Simulation summary

AgBC4N4 (#215), ε_[001] = -1.6%, uniaxial
functional: HSE06 hybrid DFT
theoretical smallest valence-to-conduction band gap at the same k-point: 6.131 eV
energy relative to the unstrained structure: 0.119 meV/atom
tension-positive uniaxial stress: -0.099 GPa

BaO6SrZr2 (#123)
functional: rigid-ion Morse (force field)
remark: doubtful
configurational energy (Amm2 ordering taken as zero): 0.308 meV/atom

Hf2Fe2RhPdAl2 (P-4m2)
functional: DFT (PBEsol)
remark: doubtful
maximum local spin moment: 0.542 μB

As2CrSe6 (#146), (0001) biaxial strain, ε = +0.8%
functional: rev-vdW-DF2
length of lattice vector a: 6.410 angstrom
unit cell dimension c: 19.85 angstrom
density: 4.767 g/cm^3
mean nearest-neighbour distance: 2.419 angstrom
shortest As–X distance (X in the first shell): 2.403 angstrom
largest As–ligand distance in the first coordination shell: 2.430 angstrom

Co2Pd2GeSi (P4mm)
functional: WC
mean density of states in a window of roughly ±0.2 eV centred on EF: 1.240 states/eV per atom
spin polarisation in the vicinity of the Fermi level: -64.96 %
maximum local spin moment: 0.814 μB

GdNbO4 (C2/c), -1% uniaxial strain along [010]
functional: HSE06 hybrid DFT
remark: doubtful: the k-points may have missed a band edge, or a crossing of bands
theoretical energy gap: 5.14 eV
experiment: GdNbO4 (C2/c): optical gap = 4.93 eV (from a fit that allows for excitons, at an unstated temperature, by diffuse reflectance, on a powder)

Nb2Ti (#194)
functional: HSE06 hybrid DFT
formation enthalpy: 0.23 eV/atom

Cl6InNa3 (#146)
functional: DFT (PBEsol)
effective mass of electrons: 0.61 m0

AgAlGeS4 (#82), ε_[001] = +1%, uniaxial
functional: DFT (PBEsol)
length of lattice vector a: 5.568 angstrom
unit cell dimension c: 9.910 angstrom
density: 3.629 g/cm^3
mean nearest-neighbour distance: 2.282 angstrom
shortest S–X distance (X in the first shell): 2.242 angstrom
largest S–ligand distance in the first coordination shell: 2.492 angstrom

OS3Sc2Sr (#36)
functional: HSE06 hybrid DFT
theoretical energy gap: 1.96 eV

SnTi6Zn (#123), (001) biaxial strain, ε = -1.5%
functional: r2SCAN meta-GGA
length of lattice vector a: 5.693 angstrom
unit cell dimension c: 4.130 angstrom
density: 5.848 g/cm^3
mean nearest-neighbour distance: 2.813 angstrom
shortest Ti–X distance (X in the first shell): 2.779 angstrom
largest Ti–ligand distance in the first coordination shell: 2.917 angstrom

columbite-type O2Sn, (100) biaxial strain, ε = -4.5%
functional: DFT (PBEsol)
effective mass of electrons: 0.19 m0
experiment: unstrained O2Sn (P42/mnm): electron mass = 0.3 m_e (density-of-states)

LuMg2O2P2Y (#10)
functional: MACE-MPA-0+D3(BJ) (machine-learned potential)
formation enthalpy: -2.13 eV/atom

anticotunnite GeMg2, (001) biaxial strain, ε = +0.8%
functional: DFT-LDA
mean density of states in a window of roughly ±0.4 eV centred on EF: 0.203 states/eV per atom
energy relative to the unstrained structure: 0.871 meV/atom
average in-plane stress (σxx + σyy)/2 (tensile > 0): 0.924 GPa

Cu8Ga4HfMn2Ti (#139)
functional: PET-OMat-S (machine-learned potential)
atomic volume: 13.8 A^3/atom

beta-Li3O4Ta, pressurized to 5 GPa
functional: DFT (PBEsol)
theoretical energy gap: 4.46 eV
experiment: Li3O4Ta (C2/c) at ambient pressure: smallest direct gap = 4.85 eV (diffuse reflectance)